{"compound": "Sr3Nb4O12", "space_group": "Pmma, #51", "method": "DFT-r2SCAN", "volume [Å³ per atom]": 13.4}
{"compound": "LiAgHgGeSe4", "space_group": "I-4, #82", "method": "r2SCAN+rVV10", "volume [Å³ per atom]": 25.1}
{"compound": "palladium selenite", "space_group": "P2_1/m, #11", "method": "r2SCAN+rVV10", "volume [Å³ per atom]": 15.0, "expt.": "volume 15.14 Å³/atom (193 K, diffraction)"}
{"compound": "Se3O4", "space_group": "R-3", "method": "DFT-r2SCAN", "volume [Å³ per atom]": 19.2}
{"compound": "Cr5CoSi2", "space_group": "P-4m2", "method": "DFT-r2SCAN", "volume [Å³ per atom]": 11.3}
{"compound": "K2Pb2O3", "space_group": "I2_13, #199", "method": "vdW-DF-cx", "volume [Å³ per atom]": 21.2, "expt.": "volume 21.31 Å³/atom (diffraction)"}
{"compound": "La2CuN2", "space_group": "I4/mmm, #139", "method": "DFT-r2SCAN", "volume [Å³ per atom]": 17.4}
{"compound": "CaCu3Rh4O12", "space_group": "Im-3, #204", "method": "DFT-r2SCAN", "volume [Å³ per atom]": 10.1}
{"compound": "V2Mo3O14", "space_group": "P2_1/m, #11", "method": "DFT-r2SCAN", "volume [Å³ per atom]": 13.6}
{"compound": "lanthanum gadolinium oxide", "space_group": "Pnma, #62", "method": "DFT-r2SCAN", "volume [Å³ per atom]": 15.8}
{"compound": "titanium dioxide", "space_group": "Cmcm, #63", "method": "DFT-r2SCAN", "volume [Å³ per atom]": 13.0, "expt.": "TiO2 (P42/mnm): volume 10.39 Å³/atom (diffraction)"}
{"compound": "magnesium metavanadate", "space_group": "C2/m, #12", "method": "DFT-HSE06", "volume [Å³ per atom]": 13.2, "expt.": "volume 11.28 Å³/atom (diffraction)"}
{"compound": "Sc3Co4Al", "space_group": "I4/mmm", "method": "DFT-r2SCAN", "volume [Å³ per atom]": 14.4}
{"compound": "Mg3AlSb2P", "space_group": "C2221", "method": "r2SCAN+rVV10", "volume [Å³ per atom]": 26.3}
{"compound": "Hf5SnSb3", "space_group": "P6_3/mcm, #193", "method": "DFT-r2SCAN", "volume [Å³ per atom]": 21.5}
{"compound": "zinc-blende strontium telluride", "method": "DFT-r2SCAN", "volume [Å³ per atom]": 51.6}
{"compound": "2H-gallium arsenide", "method": "DFT-r2SCAN", "volume [Å³ per atom]": 22.8, "expt.": "GaAs (F-43m): volume 22.59 Å³/atom (diffraction)"}
{"compound": "NiGe(OH)6", "space_group": "P2_1, #4", "method": "r2SCAN+U", "volume [Å³ per atom]": 8.1}
{"compound": "CaNiO3", "space_group": "Pnma, #62", "method": "DFT-r2SCAN", "volume [Å³ per atom]": 11.0}
{"compound": "NaMo2O5", "space_group": "C2/m, #12", "method": "DFT-r2SCAN", "volume [Å³ per atom]": 11.8}
{"compound": "Ho6MnBi2", "space_group": "P-62m, #189", "method": "DFT-r2SCAN", "volume [Å³ per atom]": 28.2}
{"compound": "As4O8", "space_group": "C2/c, #15", "method": "r2SCAN+rVV10", "volume [Å³ per atom]": 14.6, "expt.": "As4O8 (Pnma): volume 13.63 Å³/atom (diffraction)"}
{"compound": "CaMnSbO7", "space_group": "P-3, #147", "method": "r2SCAN+U+rVV10", "volume [Å³ per atom]": 14.5}
{"compound": "Hf3TaN2", "space_group": "Cmcm, #63", "method": "DFT-r2SCAN", "volume [Å³ per atom]": 14.8}